Calculated properties

PET-OMat-S (machine-learned potential) run on SrCu2SiS3Se [P1, triclinic], biaxial ε_∥ = -0.8%, (001) plane finished: energy relative to the unstrained cell = 1.002 meV/atom, mean in-plane stress, positive in tension = -0.931 GPa
r²SCAN+rVV10 run on Mg2HgZn3O6 [P3m1, trigonal] (remark: doubtful: the gap is so narrow that the bands may be inverted) finished: hole mass (harmonic mean over directions) = 0.555 m_e
SevenNet-l3i5 (machine-learned potential) run on Sc5Co4Ni [P4/mmm, tetragonal], uniaxial [100] strain of +2.4% (remark: without LO-TO splitting) finished: highest zone-center phonon frequency = 293 cm⁻¹
PET-OMat-S (machine-learned potential) run on TaWMo2C4 [P2/m, monoclinic] finished: lowest optical phonon at the zone centre (negative if imaginary) = -183.9 cm⁻¹
r²SCANh run on zinc-blende ZnS [F-43m, cubic] finished: computed band gap = 3.38 eV [lab value: band gap 3.68 eV (cubic, 298 K)]
DFT (PBEsol) run on LaYMo2N6 [Amm2], -1.5% biaxial strain in the (010) plane (remark: without LO-TO splitting) finished: highest zone-center phonon frequency = 931 cm⁻¹
PET-MAD-S 1.6 (machine-learned potential) run on Cs3RbSe2 [P-4m2] finished: elastic constant C44 = 3.84 GPa, Poisson's ratio (Hill average) = 0.323, longitudinal speed of sound in a polycrystal = 2.347 km/s, transverse speed of sound in a polycrystal = 1.199 km/s, elastic Debye temperature = 109.5 K
r²SCAN+SOC run on Mg2Cu3PtZn6 [Imm2, orthorhombic] (remark: doubtful) finished: energy of mixing from MgPt2Zn3 and MgCu2Zn3 in the P6/mmm structure = -9.925 meV/atom
SevenNet-0 (machine-learned potential) run on Li2PbSe3 [Imm2, orthorhombic] (remark: doubtful: it relaxed to a cell whose proportions differ from the given one's by over 8%) finished: shear modulus (Hill average) = 6.02 GPa, Young's modulus (Hill average) = 16.88 GPa, Poisson's ratio (Hill average) = 0.403, longitudinal speed of sound in a polycrystal = 2.773 km/s, transverse speed of sound in a polycrystal = 1.117 km/s, elastic Debye temperature = 126.7 K
HSE06+D3(BJ) run on VSnS3Te [P3m1, trigonal] finished: computed band gap = 0.00 eV
vdW-DF3-opt1 run on Sc2RuNi [Fm-3m, cubic] finished: volume = 15.6 Å³ per atom
DFT (PBEsol) run on CdHgZn3Te5 [Imm2, orthorhombic] (remark: doubtful) finished: static dielectric constant = 13.9
DFT (PBEsol) run on BaCrNiAs2 [I-4m2, tetragonal] finished: elastic constant C13 = 53.35 GPa, elastic constant C33 = 97.19 GPa, elastic constant C44 = 45.53 GPa, largest spin moment on one atom = 2.059 μB, Poisson's ratio (Hill average) = 0.258, longitudinal speed of sound in a polycrystal = 4.404 km/s
HSE06+BSE run on KSr2O6I [R-3, rhombohedral], biaxial ε_∥ = +1.5%, (11-20) plane (remark: doubtful: the cells may differ in a second way, such as a distortion that only some of them made, so their differences needn't come from the stated change) finished: binding energy of the lowest direct exciton = 1.830 eV, energy of the lowest bright exciton = 4.136 eV
SevenNet-l3i5 (machine-learned potential) run on VFe4AlSi2 [R-3m, rhombohedral], biaxial ε_∥ = -2.25%, (10-10) plane finished: energy relative to the unstrained cell = 12.64 meV/atom, mean in-plane stress, positive in tension = -8.255 GPa
DFT (PBEsol) run on RbKSe [P4/nmm] finished: computed smallest direct gap = 1.849 eV
hybrid DFT (HSE06) run on CaZnOS [P63mc] finished: computed smallest direct gap = 4.068 eV [lab value: band gap 3.7 eV (experimental value quoted from Sambrook et al. 2007)]
optB88-vdW run on Hf2TiSe4S2 [P-1, triclinic] finished: computed band gap = 0.27 eV
PET-OMAD-S (machine-learned potential) run on WSe3 (tungsten triselenide) [Pm-3m, cubic], biaxial ε_∥ = +0.8%, (001) plane (remark: without LO-TO splitting) finished: highest zone-center phonon frequency = 252 cm⁻¹
MS-PBEl run on SnGe5C2 [R3m] finished: density of states within about 0.2 eV of the Fermi level = 0.067 states/eV per atom
DFT (PBEsol) run on InGa2Al2Sb5 [I-4m2, tetragonal] finished: elastic Debye temperature = 248.8 K
DFT (PBEsol) run on CaSr4 [R-3m, rhombohedral], lattice parameters set to BaSr4 values finished: density of states within about 0.2 eV of the Fermi level = 1.488 states/eV per atom, Drude plasma energy (mean over directions) = 1.823 eV, Drude plasma energy (in the basal plane) = 1.740 eV, Drude plasma energy (along c) = 1.980 eV, resistivity times mean free path, ρλ (mean over directions) = 42.91 10⁻¹⁶ Ω m², resistivity times mean free path, ρλ (in the basal plane) = 47.51 10⁻¹⁶ Ω m²
WC run on Ti6PdSb [Pm-3, cubic] (remark: doubtful: it includes the strain energy of another functional's geometry) finished: formation energy = -0.39 eV per atom
HISS run on HfTiAuCu [P4mm, tetragonal] finished: computed band gap = 0.00 eV